{"formula": "Nb5MoN6", "sg": "Amm2, no. 38", "case": "-1% uniaxial deformation along [010]", "xc": "GGA-PBE", "longest distance from Nb to its first shell of neighbours [Å]": 2.241, "mean transverse strain [%]": 0.246}
{"formula": "TiV2NbO8", "sg": "Cmm2", "xc": "GGA-PBEsol", "net moment [μB/atom]": 0.25}
{"formula": "Rh2O3(II)-type In2O3", "observed": "In2O3 (phase not stated): Young's modulus 160.03 GPa (film, 298 K, crystallised by plasma bombardment at -800 V bias, on glass, 30 nm indentation depth, nanoindentation)", "xc": "GGA-PBEsol", "shear modulus (Hill average) [GPa]": 68.89, "Young's modulus (Hill average) [GPa]": 182.5}
{"formula": "TmFe2In", "sg": "Fm-3m, no. 225", "xc": "r2SCAN+rVV10", "net moment [μB/atom]": 1.75}
{"formula": "Ti3Mo3C4Si2", "sg": "P3m1, no. 156", "case": "biaxially strained by +0.8% in the (0001) plane", "xc": "PW91", "density of states within about 0.4 eV of the Fermi level [states/eV per atom]": 0.495}
{"formula": "NbPt2SeTe5", "sg": "P3m1, no. 156", "xc": "PBE+D3(BJ)", "density of states within about 0.2 eV of the Fermi level [states/eV per atom]": 0.554}
{"formula": "NaP2SbSe6", "sg": "C2, no. 5", "xc": "PBE+D3(BJ)", "energy of formation [eV/atom]": -0.31}
{"formula": "BaZnF4", "sg": "R-3m, no. 166", "case": "external pressure of 5 GPa", "observed": "BaZnF4 (Cmc21) at ambient pressure: volume 14.79 Å³/atom (10 K, diffraction)", "xc": "PBE+D3(BJ)", "volume [Å³/atom]": 14.5}
{"formula": "MnSn3Te4", "sg": "Pm-3m", "xc": "GGA-PBE", "remark": "not the ground state", "volume [Å³/atom]": 31.0}
{"formula": "CoAuSn8", "sg": "C222", "xc": "r²SCAN", "density [g/cm³]": 8.443, "mean distance to the nearest neighbour [Å]": 2.701, "lattice constant a [Å]": 6.451, "lattice constant b [Å]": 11.43, "lattice constant c [Å]": 6.434, "mean distance from the Co site to its 8 nearest neighbours [Å]": 2.683}
{"formula": "V2W3", "sg": "C2/m, no. 12", "case": "+1.2% uniaxial deformation along [001]", "xc": "GGA-PBEsol", "remark": "doubtful", "energy relative to the unstrained cell [meV/atom]": 1.268}
{"formula": "TiCoSi", "sg": "P-62m, no. 189", "case": "biaxially strained by -2.4% in the (11-20) plane", "xc": "GGA-PBE", "lattice constant a [Å]": 5.946, "lattice constant c [Å]": 3.623, "density [g/cm³]": 5.927, "mean distance to the nearest neighbour [Å]": 2.381, "shortest distance from Ti to its first shell of neighbours [Å]": 2.525, "longest distance from Ti to its first shell of neighbours [Å]": 3.153}
{"formula": "Ta4Co7Ag", "sg": "C2/m, no. 12", "xc": "GGA-PBEsol", "density [g/cm³]": 13.46, "mean distance to the nearest neighbour [Å]": 2.455, "lattice constant a [Å]": 8.317, "lattice constant b [Å]": 4.773, "lattice constant c [Å]": 8.214, "β of the conventional cell [°]": 109.7}
{"formula": "ZrMoMn2Ru4", "sg": "R-3m, no. 166", "xc": "r²SCAN", "density of states within about 0.2 eV of the Fermi level [states/eV per atom]": 0.623, "spin polarisation near the Fermi level [%]": 67.38, "largest spin moment on one atom [μB]": 3.740}
{"formula": "BaAl2HfO6", "sg": "P4/mmm, no. 123", "xc": "PW91", "energy of formation [eV/atom]": -2.95}
{"formula": "Zr2Ga3Al3", "sg": "I-4m2", "case": "+1.6% biaxial strain in the (001) plane", "xc": "GGA-PBEsol", "lattice constant a [Å]": 4.033, "lattice constant c [Å]": 16.94, "density [g/cm³]": 5.697, "mean distance to the nearest neighbour [Å]": 2.838, "shortest distance from Al to its first shell of neighbours [Å]": 2.852, "longest distance from Al to its first shell of neighbours [Å]": 3.027}
{"formula": "TiVO4", "sg": "Pmn2_1, no. 31", "xc": "WC", "net moment [μB/atom]": 0.17}
{"formula": "Al3P2As", "sg": "P3m1, no. 156", "case": "-0.5% uniaxial deformation along [0001]", "xc": "GGA-PBE", "static permittivity": 10.8}
{"formula": "CaCdPb", "sg": "P-62m, no. 189", "case": "under uniaxial strain of +2% in the [1-100] direction, other dimensions fixed", "xc": "GGA-PBEsol", "theoretical band gap [eV]": 0.00}
{"formula": "ordered Hf0.5Ti0.5N", "sg": "Pmmn, no. 59", "xc": "PBE+rVV10L", "remark": "doubtful: it includes the strain energy of another functional's geometry", "energy of formation [eV/atom]": -1.75}
{"formula": "In2Ga2SeTe3", "sg": "Fmm2, no. 42", "case": "biaxially strained by -0.75% in the (001) plane", "xc": "PET-OMAD-S+D3(BJ) (machine-learned potential)", "volume [Å³/atom]": 25.3}
{"formula": "Pb2SSe", "sg": "R-3m", "case": "+0.5% biaxial strain in the (0001) plane", "observed": "unstrained PbS0.5Se0.5 (alloy, Fm-3m): band gap 0.33 eV (300 K)", "xc": "HSE06@PBE", "theoretical band gap [eV]": 0.56}
{"formula": "Ni6Ge2P", "sg": "P-62m", "case": "at 4 GPa", "xc": "GGA-PBEsol", "volume [Å³/atom]": 11.1}
{"formula": "TiAl", "sg": "P-6m2, no. 187", "case": "external pressure of 8 GPa", "xc": "AM05", "lowest optical phonon at the zone centre (negative if imaginary) [cm⁻¹]": 195.3}
{"formula": "Ag3PS4", "sg": "Pmn2_1, no. 31", "observed": "a = 7.647, b = 6.858, c = 6.506 Å (diffraction, on the paper's own axes)", "xc": "GGA-PBEsol", "density [g/cm³]": 4.855, "mean distance to the nearest neighbour [Å]": 2.221, "lattice constant a [Å]": 7.554, "lattice constant b [Å]": 6.763, "lattice constant c [Å]": 6.466, "mean distance from the Ag site to its 4 nearest neighbours [Å]": 2.508}
{"formula": "Ge2NF", "sg": "Aem2", "case": "at 3 GPa", "xc": "PBE0@PBE", "theoretical band gap [eV]": 1.59}
{"formula": "PbRe2O6", "sg": "R-3m", "case": "+1.2% uniaxial strain along [0001]", "xc": "GGA-PBE", "volume [Å³/atom]": 13.8}
{"formula": "low-temperature 2H-BaMnO3", "observed": "volume 13.46 Å³/atom (diffraction)", "xc": "MACE-MPA-0 (machine-learned potential)", "volume [Å³/atom]": 14.6}
{"formula": "LiCuAl2", "sg": "Fm-3m", "xc": "r²SCAN", "remark": "without LO-TO splitting", "top optical phonon [cm-1]": 446}
{"formula": "ordered Sn0.5Si0.5O2", "sg": "F-43m, no. 216", "xc": "rigid-ion Morse (force field)", "shear modulus (Hill average) [GPa]": 23.35, "Young's modulus (Hill average) [GPa]": 64.87, "elastic constant C11 [GPa]": 113.3, "elastic constant C12 [GPa]": 89.62, "elastic constant C44 [GPa]": 36.67}
{"formula": "SiC", "sg": "P-6m2, no. 187", "observed": "SiC (phase not stated): Young's modulus 420 GPa (297 K, CVD); SiC (α, P63mc): shear modulus 177 GPa (ceramic, sintered)", "xc": "GGA-PBE", "shear modulus (Hill average) [GPa]": 158.7, "Young's modulus (Hill average) [GPa]": 373.1, "elastic constant C11 [GPa]": 464.1, "elastic constant C12 [GPa]": 82.73, "elastic constant C13 [GPa]": 28.96}
{"formula": "Li2PtGa", "sg": "F-43m, no. 216", "xc": "r²SCAN", "density of states within about 0.2 eV of the Fermi level [states/eV per atom]": 0.323, "mean Fermi velocity [10⁵ m/s]": 9.030}